Simulation summary

1. Cr5MgSe8 [#119], Mo dopant on a Cr site (Mo(Cr)) (4-fold site), 1 of 10 replaced: WC (remark: doubtful: it includes the strain energy of another functional's geometry) substitution energy E_sub 1.56 eV
2. MgYPd5P2 [P4/mmm], neutral Pd vacancy (14-fold site), 36-atom cell: PBEsol DOS near EF (about ±0.4 eV) 0.296 states/eV per atom
3. ordered Si0.5Sn0.5 [#5], (100) facet, hydrogen-terminated film, 3.8 Å thick: r2SCAN IP 6.00 eV
4. Ga2MnS2Se2 [#5]: r2SCAN+rVV10 calculated widest DOS gap near the Fermi level EF 1.793 eV, calculated energy separation between the highest filled and lowest empty states 1.793 eV
5. cubic antiperovskite SnSr3O: PBEsol heat of formation -1.59 eV/atom
6. GaCuPdIr [#216], (110) facet, 8.4 Å slab: optB88-vdW calculated band-gap energy 0.00 eV
7. Cu4Au5, slab model of the (001) surface, about 7 Å thick, with zinc in place of the outermost gold: HSE06 calculated band-gap energy 0.00 eV
8. TiRu6Al5 [I4/mmm], neutral Ru vacancy (next to 6 Al and 2 Ti), 24-atom cell: PBEsol (remark: doubtful) DOS near EF (about ±0.4 eV) 0.646 states/eV per atom
9. Al5Co4Rh [#123], (101) facet, 11.2 Å slab: r2SCAN net spin moment 0.25 μB per atom
10. ZnMn2C [#166], (11-20) facet, 8.4 Å slab: PBEsol workfunction 4.10 eV
11. NbW2TiO8 [#35], (010) facet, 3.4 Å slab: r2SCAN average nearest-neighbor distance ⟨dNN⟩ 1.924 angstrom, film thickness measured between the outermost atomic centers 2.542 angstrom, closest atom–atom distance 1.885 angstrom
12. CdMgCa4P2As2 [#8]: PET-MAD-S 1.6 (machine-learned potential) bulk modulus 49 GPa
13. 1T-HfS2 [#164], Se dopant on a S site (Se(S)), 1 of 18 replaced: DSH calculated widest DOS gap near the Fermi level EF 2.081 eV, calculated energy separation between the highest filled and lowest empty states 2.081 eV [experiment: undoped HfS2 (1T octahedral layered, P-3m1): band gap 1.96 eV]
14. SnTa4C2P [#187]: PBEsol lowest ω_opt(Γ) (< 0 if imaginary) 74.11 cm⁻¹
15. ordered Ga0.6Al0.4P [#44], (100) facet, 3.9 Å slab: LDA IP 5.99 eV
16. In2Al2PAs3 [P3m1]: WC (remark: doubtful: it includes the strain energy of another functional's geometry) heat of formation -0.32 eV/atom
17. Sn2Ag5Au5 [#12], Pd dopant on an Au site (Pd(Au)) (next to 7 Ag, 3 Au and 2 Sn), 1 of 15 replaced: HSE12s DOS near EF (about ±0.4 eV) 0.251 states/eV per atom
18. Ba2Au3Zn4Ge [P-4m2]: r2SCAN DOS near EF (about ±0.4 eV) 0.434 states/eV per atom
19. AlZn2Au2 [#13], Si dopant on an Al site (Si(Al)), 1 of 6 replaced: SevenNet-0 (machine-learned potential) (remark: doubtful) substitution energy E_sub 0.91 eV
20. PtSn4S5Se5 [#8], two-dimensional crystal, 1L: HSE06+D3(BJ) (remark: doubtful) E_vac − E_CBM 4.73 eV
21. Ga2Pt2Ba [#139], Sr dopant on a Ba site (Sr(Ba)), 1 of 5 replaced: PET-MAD-S 1.6 (machine-learned potential) substitution energy E_sub -0.09 eV
22. ordered Ge0.25Si0.75 [#6], Sb dopant on a Ge site (Sb(Ge)) (next to 3 Ge and 1 Si), 1 of 8 replaced: mTASK calculated widest DOS gap near the Fermi level EF 0.761 eV, calculated energy separation between the highest filled and lowest empty states 0.000 eV
23. Mo2WTaSe8 [#44]: HSE06+D3(BJ) DOS near EF (about ±0.4 eV) 0.183 states/eV per atom
24. ZnAgPdBa [#160]: PBEsol (remark: without LO-TO splitting) top zone-centre optical mode 185 cm⁻¹